1. Sb4Se3Te3 (space group Pm, no. 6): MACE-MPA-0+D3(BJ) (machine-learned potential) ΔHf -0.22 eV/atom
2. GeSb2SeTe3 (space group R3m, no. 160), isolated sheet, 1 layer thick: rev-vdW-DF2 (remark: doubtful) ionization potential 5.25 eV
3. B2 AlPd (space group Pm-3m, no. 221), (110) face, thickness t = 4.3 Å: PBE E_vac − EF 4.76 eV
4. GeO2, (101)-oriented slab, approximately 7 Å thick: LDA CBM depth below vacuum 6.68 eV
5. NbZrCN (space group P4/mmm, no. 123), neutral carbon interstitial, simulation box of 32 atoms: PBEsol mean density of states in a window of roughly ±0.4 eV centred on EF 0.334 states/eV per atom
6. Rb2CrF6 (space group Fm-3m, no. 225): LAK ΔHf -3.05 eV/atom
7. Si3C2Ge (space group C2, no. 5): PET-MAD-S 1.6+D3(BJ) (machine-learned potential) VRH shear modulus G 115.0 GPa, polycrystalline Young's modulus (Hill) 276.2 GPa
8. Zr3PtS4Te4 (space group Pm, no. 6), substitutional bromine impurity at the sulfur site (site 1 of 4), site fraction 1/8: r2SCAN+D3(BJ) energy of substitution -0.01 eV
9. MoSi3C4 (space group P3m1, no. 156), neutral missing carbon atom (site 1 of 4), simulation box of 32 atoms: GFN1-xTB (tight binding) mean density of states in a window of roughly ±0.4 eV centred on EF 0.390 states/eV per atom
10. Ta4As3P (space group C2, no. 5): HSE06@PBE (remark: doubtful) calculated HOMO-LUMO gap 0.334 eV
11. CuAl7 (space group Cmmm, no. 65), (010) face, thickness t = 17.3 Å: PBE E_vac − EF 4.05 eV
12. SnGeS2Se2 (space group Pm, no. 6), isolated sheet, 1 layer thick: PBE0@PBE (remark: doubtful) ionization potential 6.60 eV
13. MgAl3B8 (space group P6/mmm, no. 191), neutral missing magnesium atom, simulation box of 48 atoms: PBE average outward relaxation of the first-neighbor shell around the defect 0.006 angstrom, largest displacement of a host atom 0.048 angstrom
14. Ga4NPAs2 (space group I-4, no. 82), substitutional oxygen impurity at the nitrogen site, site fraction 1/4: SevenNet-l3i5+D3(BJ) (machine-learned potential) energy of substitution -1.80 eV
15. wurtzite MgSe (space group P63mc), (11-20) surface, 8.4 Å film: PBEsol+D3 (remark: doubtful: it includes the strain energy of another functional's geometry) surface energy γ 0.61 J m⁻²
16. rock-salt ScN (space group Fm-3m, no. 225), substitutional gallium impurity at the scandium site, site fraction 1/16: SevenNet-0 (machine-learned potential) energy of substitution 3.68 eV
17. Ba2ZrHfO6 (space group P4/mmm), Cl substituting for O (next to 1 Hf and 1 Zr), 16.7% Cl: PBE (remark: doubtful) calculated maximum gap around the Fermi energy 2.170 eV
18. NbMoSe4 (space group P-6m2, no. 187): r2SCAN+rVV10 mean density of states in a window of roughly ±0.4 eV centred on EF 0.392 states/eV per atom
19. spinel CdIn2O4: PBE maximum zone-centre vibrational frequency of the computational cell 560.4 cm^-1
20. WMo (space group Cmmm, no. 65), (010) face, thickness t = 4.5 Å: r²SCAN mean density of states in a window of roughly ±0.2 eV centred on EF 0.855 states/eV per atom
21. In2Ga6P6SbAs (space group P1, no. 1): revTPSS harmonic average of the effective mass of holes over crystal directions 0.147 m0, InGa3P3As–InGa3P3Sb mixing energy (P1 endmembers as reference) 2.634 meV atom⁻¹
22. Hf2Ti3C5 (space group R-3m, no. 166), substitutional tungsten impurity at the titanium site (site 2 of 2), 11.1% W substitution: PBEsol mean density of states in a window of roughly ±0.4 eV centred on EF 0.216 states/eV per atom
23. In2CS (space group P3m1, no. 156), neutral missing indium atom (4-fold site), relative to the pure elements, supercell of 36 atoms: PBEsol formation energy E_f 2.25 eV
24. GaAl (space group R-3m, no. 166): PBEsol cell parameter a 2.884 angstrom, density ρ 4.804 g/cm³, mean bond length at the Ga site for 12-fold coordination 2.870 angstrom
25. 6H-CdI2 (space group P-3m1, no. 164), isolated sheet, 2-layer: HSE06+D3(BJ) calculated min. direct gap 3.504 eV [measured: CdI2 (P63mc): smallest direct gap 3.8 eV (at an unstated temperature, by optical reflectivity, on a single crystal)]
26. PdCo2 (space group P-3m1), (10-10) surface, 11.4 Å film: PBE mean nearest-neighbour distance 2.441 angstrom, vertical distance between the film's topmost and bottommost nuclei 9.909 angstrom, shortest interatomic distance 2.359 angstrom
27. Li4Mg3Cd (space group R-3m, no. 166), substitutional indium impurity at the magnesium site (8-fold site), site fraction 1/12: r²SCAN cell parameter a 4.743 angstrom, c 23.24 angstrom, mean dopant–neighbour distance over the 8 closest atoms 2.884 angstrom, change in average atomic volume -1.128 %
28. Sr2TiSnO6 (space group I4/m, no. 87): PBEsol static dielectric constant ε0 30.8
29. Al3As2Sb (space group P3m1), (11-20) surface, 6.3 Å film: PBE mean nearest-neighbour distance 2.505 angstrom, vertical distance between the film's topmost and bottommost nuclei 5.009 angstrom, shortest interatomic distance 2.449 angstrom
30. Al6P2AsSb3 (space group Pmm2, no. 25), substitutional cadmium impurity at the aluminum site (site 5 of 6), site fraction 1/24: PW91 calculated HOMO-LUMO gap 0.000 eV
31. ReSTe (space group F-43m, no. 216), (001) face, thickness t = 15.3 Å: RPBE (remark: doubtful: it includes the strain energy of another functional's geometry) surface energy γ 0.40 J m⁻²
32. alpha-WSi2, (001) face, thickness t = 7.8 Å: PBEsol surface energy γ 2.74 J m⁻²